Simulation summary

LDA+U gives a (100)-oriented surface of dittmarite-type KH<sub>2</sub>MnPO<sub>5</sub> (11.3 Å thick film) (remark: not the ground state) a computed VBM–CBM gap of 3.25 eV.

HSE06 gives tetragonal Ru<sub>2</sub>LaGeP in I4mm, no. 107 a computed VBM–CBM gap of 0.00 eV.

r2SCAN+rVV10 gives a (100)-oriented surface of tetragonal CuCoTi<sub>6</sub> in I4/mmm, no. 139 (10.5 Å thick film) a computed VBM–CBM gap of 0.00 eV.

HSE06 gives the (100) surface of Ca2CdAsBi in Cmc21 (6.7 Å film) a computed VBM–CBM gap of 0.48 eV.

HISS gives a (10-10)-oriented surface of trigonal Zn<sub>5</sub>MgSe<sub>4</sub>Te<sub>2</sub> in P31m, no. 157 (18.5 Å thick film) a computed VBM–CBM gap of 2.98 eV.

Experimentally, bulk Cd0.5Zn0.5Se (alloy, F-43m) has a band gap of 2.1 eV (experimental value quoted from Adachi's 2009 compilation). GGA-PBEsol predicts that a (11-20)-oriented surface of rhombohedral ordered Cd<sub>0.5</sub>Zn<sub>0.5</sub>Se in R3m, no. 160 (6.2 Å thick film) has a computed VBM–CBM gap of 1.64 eV.

GGA-PBEsol predicts that a (001) slab of Ni<sub>3</sub>GeSi<sub>2</sub> (thickness ≈ 8 Å, indexed as {101} in the underlying tetragonal cell, Pd substituted for the outermost Ni) has a computed VBM–CBM gap of 0.00 eV.

rev-vdW-DF2 predicts that a (0001) slab of Ag<sub>2</sub>Pt<sub>3</sub> (roughly 12 Å in thickness, outermost Pt sites occupied by Cu) has a computed VBM–CBM gap of 0.00 eV.

Experiment gives bulk VHoO4 (I41/amd) a band gap of 3.79 eV (optical absorption). PBEsol+U+SOC predicts that a (100)-oriented surface of tetragonal VHoO<sub>4</sub> in I4<sub>1</sub>/amd, no. 141 (7.1 Å thick film) (remark: doubtful) has a computed VBM–CBM gap of 3.30 eV.

sX-LDA predicts that a (11-20)-oriented surface of trigonal RbGeSbBr<sub>6</sub> in P312, no. 149 (3.6 Å thick film) has a computed VBM–CBM gap of 2.69 eV.

HSE06 gives rhombohedral PtIr<sub>3</sub> in R-3m, no. 166 a computed VBM–CBM gap of 0.00 eV.

HISS predicts that SrAgP in P63/mmc has a computed VBM–CBM gap of 1.24 eV.

HSE06 gives the (11-20) surface of CsCaInBr6 in P312 (10.8 Å film) a computed VBM–CBM gap of 3.59 eV.

r²SCAN predicts that a (10-10)-oriented surface of hexagonal FeMnSi in P-62m, no. 189 (21.8 Å thick film) has a computed VBM–CBM gap of 0.00 eV.

GGA-PBEsol gives Fe12GaSn in P2/m a computed VBM–CBM gap of 0.00 eV.

HSE06 gives VOF in P41212 a computed VBM–CBM gap of 2.49 eV.

HSE06+D3(BJ) gives a two-dimensional (2D) nanosheet of monoclinic CuAgS<sub>6</sub> in C2/m, no. 12 (1 monolayer) a computed VBM–CBM gap of 0.00 eV.

r²SCAN predicts that a (11-20)-oriented surface of trigonal LaLi<sub>2</sub>NaP<sub>2</sub> in P-3m1, no. 164 (6.4 Å thick film) has a computed VBM–CBM gap of 1.12 eV.

BLYP gives tetragonal Cd<sub>2</sub>HfMg in P4/mmm, no. 123 a computed VBM–CBM gap of 0.00 eV.

HISS gives a (11-20)-oriented surface of rhombohedral Al<sub>4</sub>InAsSb<sub>4</sub> in R3m, no. 160 (6.5 Å thick film) a computed VBM–CBM gap of 0.87 eV.

WC predicts that a (100) slab of CuAg<sub>8</sub> (parent-cubic {731} orientation, thickness of about 9 Å, with replacement of the outermost silver by palladium) has a computed VBM–CBM gap of 0.00 eV.

HSE06 predicts that a (10-10)-oriented surface of hexagonal AgSc<sub>6</sub>Te<sub>2</sub> in P-62m, no. 189 (6.7 Å thick film) has a computed VBM–CBM gap of 0.00 eV.

GGA-PBEsol gives a (010)-oriented surface of monoclinic Zn<sub>5</sub>Au in P2<sub>1</sub>/m, no. 11 (12.0 Å thick film) a computed VBM–CBM gap of 0.00 eV.

OFR2 predicts that monoclinic Zr<sub>2</sub>HfBa<sub>2</sub>O<sub>8</sub> in C2/m, no. 12 has a computed VBM–CBM gap of 4.03 eV.